Within PBE+D3(BJ), trigonal ZrSSe in P3m1, No. 156 (+2.4% uniaxial strain along [11-20]) is found to have a lowest optical phonon at the zone centre (negative if imaginary) of 112.5 cm⁻¹.
Within GGA-PBE, Li2TaSbO6 in R3 is found to have a lowest optical phonon at the zone centre (negative if imaginary) of 155.7 cm⁻¹, a mean electronic relative permittivity of 4.645, a long-wavelength refractive index (mean over directions) of 2.155 and a birefringence (extraordinary less ordinary index) of 0.057.
Within MACE-MPA-0 (machine-learned potential), rhombohedral ScGa2AlO6 in R3, No. 146 is found to have a lowest optical phonon at the zone centre (negative if imaginary) of 161.1 cm⁻¹.
rhombohedral KLuF4 in R-3m, No. 166 was studied in GGA-PBE, where its lowest optical phonon at the zone centre (negative if imaginary) equals 86.68 cm⁻¹.
Within GGA-PBE, rutile GeO2 (-1% biaxial strain in the (001) plane) is found to have a lowest optical phonon at the zone centre (negative if imaginary) of 148.9 cm⁻¹.
Within MACE-MPA-0 (machine-learned potential), ScInSe3 in Cm is found to have a lowest optical phonon at the zone centre (negative if imaginary) of 39.97 cm⁻¹.
Within PET-OMAD-S (machine-learned potential), a 2D slab of TiS2 is found to have a lowest optical phonon at the zone centre (negative if imaginary) of 138.0 cm⁻¹.
Experimentally, unstrained WS2 (3R, R3m) has an electronic permittivity of 19 (in the basal plane, 298 K, derived from reflectance at 0.83 um). Experimentally, unstrained WS2 (layered, uniaxial, P63/mmc) has a refractive index of 2.44 (at 1550 nm, along c, spectroscopic ellipsometry). Within PBE+D3(BJ), hexagonal WS2 in P63/mmc, No. 194 (+2.4% biaxial strain in the (0001) plane) is found to have a lowest optical phonon at the zone centre (negative if imaginary) of 28.35 cm⁻¹, a mean electronic relative permittivity of 11.94 and a long-wavelength refractive index (mean over directions) of 3.455.
hexagonal ZrN in P63/mmc, No. 194 (-1.6% biaxial strain in the (0001) plane) was studied in r²SCAN, where its lowest optical phonon at the zone centre (negative if imaginary) equals 182.3 cm⁻¹.
Li2O in Pn-3m was studied in vdW-DF-C09, where its lowest optical phonon at the zone centre (negative if imaginary) equals -108.8 cm⁻¹.
MgCdSTe in P3m1 (+3% biaxial strain in the (0001) plane, other dimensions held) was studied in PW91, where its lowest optical phonon at the zone centre (negative if imaginary) equals 42.99 cm⁻¹.
antifluorite Mg2Sn in Fm-3m (+4.5% shear strain between [001] and [110]) was studied in GGA-PBE, where its lowest optical phonon at the zone centre (negative if imaginary) equals 172.3 cm⁻¹.
2H-InAs was studied in GGA-PBEsol, where its lowest optical phonon at the zone centre (negative if imaginary) equals 36.42 cm⁻¹.
tetragonal ordered Hf0.25Ti0.75 in P4/mmm, No. 123 was studied in r²SCAN, where its lowest optical phonon at the zone centre (negative if imaginary) equals 107.6 cm⁻¹.
CuInF4 in C2/m (-2.4% biaxial strain in the (001) plane) was studied in GGA-PBEsol, where its lowest optical phonon at the zone centre (negative if imaginary) equals 27.87 cm⁻¹.
trigonal Bi6Te5Se in P3m1, No. 156 was studied in GFN1-xTB (tight binding), where its lowest optical phonon at the zone centre (negative if imaginary) equals 14.04 cm⁻¹.
Experimentally, AlP (F-43m) has an electronic permittivity of 7.54 and a refractive index of 3.03 (near the band-gap wavelength). wurtzite AlP was studied in GGA-PBEsol, where its lowest optical phonon at the zone centre (negative if imaginary) equals 97.85 cm⁻¹, its mean electronic relative permittivity equals 8.406, its long-wavelength refractive index (mean over directions) equals 2.899 and its birefringence (extraordinary less ordinary index) equals 0.065.
L10 PtZn was studied in GGA-PBE, where its lowest optical phonon at the zone centre (negative if imaginary) equals 147.8 cm⁻¹.
Within GGA-PBE, monoclinic SnSi5Ge6 in C2, No. 5 is found to have a lowest optical phonon at the zone centre (negative if imaginary) of 75.27 cm⁻¹.
monoclinic LaTaO4 in P2/c, No. 13 (+1% uniaxial strain along [001]) was studied in PET-OMat-S (machine-learned potential), where its lowest optical phonon at the zone centre (negative if imaginary) equals 97.36 cm⁻¹.
Within MACE-MPA-0 (machine-learned potential), orthorhombic TaW2N3 in Amm2, No. 38 is found to have a lowest optical phonon at the zone centre (negative if imaginary) of 103.8 cm⁻¹.
monoclinic PtNiGeSi in P21, No. 4 was studied in PET-OMat-S (machine-learned potential), where its lowest optical phonon at the zone centre (negative if imaginary) equals 56.45 cm⁻¹.
cubic BaTiO3 in Pm-3m (at 4 GPa) was studied in r²SCAN, where its lowest optical phonon at the zone centre (negative if imaginary) equals -180.1 cm⁻¹.
CdZnBr2I2 in Pmm2 was studied in PBE+D3(BJ), where its lowest optical phonon at the zone centre (negative if imaginary) equals 25.50 cm⁻¹, its mean electronic relative permittivity equals 4.265 and its long-wavelength refractive index (mean over directions) equals 2.065.
Within PET-OMat-S (machine-learned potential), orthorhombic ordered Sc0.6Al0.4N in Immm, No. 71 is found to have a lowest optical phonon at the zone centre (negative if imaginary) of -63.99 cm⁻¹.
HgTe in P3221 was studied in GGA-PBEsol, where its lowest optical phonon at the zone centre (negative if imaginary) equals 22.01 cm⁻¹.
In the lab, PbTiO3 (P4mm) shows an electronic permittivity of 7 (300 K) and a refractive index of 2.668 (ceramic, at 633 nm). Within GGA-PBE, cubic PbTiO3 in Pm-3m, No. 221 (started as Pmmm) is found to have a lowest optical phonon at the zone centre (negative if imaginary) of -183.6 cm⁻¹, a mean electronic relative permittivity of 8.545, a long-wavelength refractive index (mean over directions) of 2.923 and a birefringence (extraordinary less ordinary index) of 0.000.
MgSnN2 in P3m1 was studied in GGA-PBE, where its lowest optical phonon at the zone centre (negative if imaginary) equals 128.1 cm⁻¹.
Within PET-MAD-S 1.6 (machine-learned potential), orthorhombic In2BN2As in Imm2, No. 44 is found to have a lowest optical phonon at the zone centre (negative if imaginary) of 102.2 cm⁻¹.
Within MACE-MPA-0 (machine-learned potential), CuZn5O6 in P3m1 is found to have a lowest optical phonon at the zone centre (negative if imaginary) of 41.49 cm⁻¹.
Within RPBE, cubic RbPbI3 in Pm-3m is found to have a lowest optical phonon at the zone centre (negative if imaginary) of -30.68 cm⁻¹.
hexagonal CaAgAs in P-62m, No. 189 (+0.8% biaxial strain in the (0001) plane) was studied in PBE+D3(BJ), where its lowest optical phonon at the zone centre (negative if imaginary) equals 77.46 cm⁻¹.